{"formula": "CuGe₂P₃", "sg": "Imm2, #44", "xc": "HSE06+D3", "V/N [A^3/atom]": 18}
{"formula": "Lu4Nb3O12(AsO4)", "sg": "P-4", "xc": "r2SCAN+rVV10", "V/N [A^3/atom]": 12}
{"formula": "CuSi₂I₃", "sg": "P-3m1, #164", "xc": "HSE06+D3", "V/N [A^3/atom]": 28}
{"formula": "barium trisulfide", "sg": "P-42₁m, #113", "xc": "r2SCAN", "V/N [A^3/atom]": 25, "observed": "BaS3 (P21212): volume = 24.16 Å³/atom (diffraction)"}
{"formula": "MgLiF₃", "sg": "Pna2₁, #33", "xc": "r2SCAN", "V/N [A^3/atom]": 10}
{"formula": "AgLuTe₂", "sg": "Cc, #9", "xc": "r2SCAN+rVV10", "V/N [A^3/atom]": 28}
{"formula": "AgAcSb₂", "sg": "Imm2, #44", "xc": "r2SCAN", "V/N [A^3/atom]": 29}
{"formula": "KAsF6", "sg": "R-3", "xc": "r2SCAN+rVV10", "V/N [A^3/atom]": 17, "observed": "KAsF6 (R-3m): volume = 14.11 Å³/atom (diffraction)"}
{"formula": "Hf2Cu", "sg": "I4/mcm", "xc": "r2SCAN+rVV10", "V/N [A^3/atom]": 18, "observed": "Hf2Cu (I4/mmm): volume = 18.64 Å³/atom (diffraction)"}
{"formula": "PdRuZr₂", "sg": "Fm-3m, #225", "xc": "r2SCAN", "V/N [A^3/atom]": 18}
{"formula": "Rb2(NO3)Cl", "sg": "R3m", "xc": "PBEsol", "V/N [A^3/atom]": 24}
{"formula": "Sc2AlSi2", "sg": "P4/mbm", "xc": "r2SCAN", "V/N [A^3/atom]": 17}
{"formula": "SnAlBaH", "sg": "P3m1, #156", "xc": "r2SCAN", "V/N [A^3/atom]": 25}
{"formula": "C₂ON₂", "sg": "Cm, #8", "xc": "r2SCAN+rVV10", "V/N [A^3/atom]": 11}
{"formula": "NbTlOF₄", "sg": "Pmna, #53", "xc": "r2SCAN+rVV10", "V/N [A^3/atom]": 16}
{"formula": "LiBa2CuAs2", "sg": "Pmma", "xc": "r2SCAN", "V/N [A^3/atom]": 26}
{"formula": "potassium disulfate", "sg": "C2, #5", "xc": "r2SCAN", "V/N [A^3/atom]": 17, "observed": "K2S2O7 (C2/c): volume = 14.95 Å³/atom (diffraction)"}
{"formula": "Cu₂CsCl₃", "sg": "Cmcm, #63", "xc": "r2SCAN", "V/N [A^3/atom]": 26, "observed": "volume = 26.32 Å³/atom (diffraction)"}
{"formula": "Ga₂CaLi₂", "sg": "I4/mmm, #139", "xc": "PBE", "V/N [A^3/atom]": 21}
{"formula": "HfAlF₇", "sg": "Cmme, #67", "xc": "r2SCAN", "V/N [A^3/atom]": 11}
{"formula": "FrUNbO6", "sg": "P41", "xc": "r2SCAN", "V/N [A^3/atom]": 18}
{"formula": "InKH₃", "sg": "Pm-3m, #221", "xc": "r2SCAN", "V/N [A^3/atom]": 15}
{"formula": "CaNaP", "sg": "P4/nmm, #129", "xc": "PBEsol", "V/N [A^3/atom]": 22}
{"formula": "CdBaSb₂", "sg": "I4/mmm, #139", "xc": "r2SCAN+rVV10", "V/N [A^3/atom]": 32}
{"formula": "Be₄Rh₂SrP₂", "sg": "P4/mmm, #123", "xc": "r2SCAN", "V/N [A^3/atom]": 14}
{"formula": "RbAlSe2", "sg": "C2/c", "xc": "r2SCAN+rVV10", "V/N [A^3/atom]": 31}
{"formula": "GaICl4", "sg": "C2", "xc": "rev-vdW-DF2", "V/N [A^3/atom]": 32}
{"formula": "Zr₂SiAs₃", "sg": "P-4m2, #115", "xc": "r2SCAN", "V/N [A^3/atom]": 19}
{"formula": "hexagonal lutetium disilicide", "xc": "r2SCAN", "V/N [A^3/atom]": 18, "observed": "volume = 16.44 Å³/atom (diffraction)"}
{"formula": "MgKSb", "sg": "P4/nmm, #129", "xc": "r2SCAN+rVV10", "V/N [A^3/atom]": 31, "observed": "volume = 31.65 Å³/atom (diffraction)"}
{"formula": "AgNa₂Sb", "sg": "Cmcm, #63", "xc": "r2SCAN+rVV10", "V/N [A^3/atom]": 26, "observed": "volume = 26.50 Å³/atom (diffraction)"}
{"formula": "SnZn₂Au₃", "sg": "P-3m1, #164", "xc": "r2SCAN", "V/N [A^3/atom]": 19}